compound; space group; system; method; remark; result; experimental value
δ-tungsten carbide; -; under +1.2% shear between [1-100] and [11-20]; r2SCAN; without LO-TO splitting; highest-frequency Γ mode without LO–TO splitting 622 cm⁻¹; -
A15 Nb3Ga; -; -; PBEsol; -; "mass density 8.621 g/cc; mean nearest-neighbour distance 2.636 Å; length of lattice vector a 5.120 Å; ⟨d⟩ from the Nb site to its 14 NNs 2.975 Å"; a = 5.17 Å (arc-melted, annealed)
zinc-blende InP; F-43m; -; PBEsol; doubtful; "relative permittivity εr (electronic contribution, averaged over directions) 12.23; n_avg (long-wavelength limit, mean over directions) 3.497"; electronic permittivity = 9.61 (zincblende, from oscillator fit, infrared reflectance), refractive index = 3.05 (at 10000 nm)
Zn2GaSc3O8; R-3m; on the lattice of Zn2GaAl3O8; HSEsol; -; calculated minimum direct energy gap 5.464 eV; -
HfMoC2; #166; cell parameters taken from TiMoC2; PBE; -; "mean nearest-neighbour distance 2.153 Å; ⟨d⟩ from the Hf site to its 6 NNs 2.206 Å"; -
Ga4Se3S; P3m1; -; PBE+D3(BJ); -; "length of lattice vector a 3.738 Å; c lattice constant 15.75 Å; mass density 4.774 g/cc; mean nearest-neighbour distance 2.444 Å; smallest first-neighbour distance of gallium 2.394 Å; first-shell Ga bond distance (max.) 2.472 Å"; -
CeCu3GaAl; P2/m; -1.2% biaxial strain in the (010) plane; LDA; -; "first-shell Al bond distance (max.) 2.570 Å; relative change in the (010) interplanar spacing 0.841 %"; -
Al4PAsSb2; #160; -; SevenNet-l3i5 (machine-learned potential); -; B0 57 GPa; -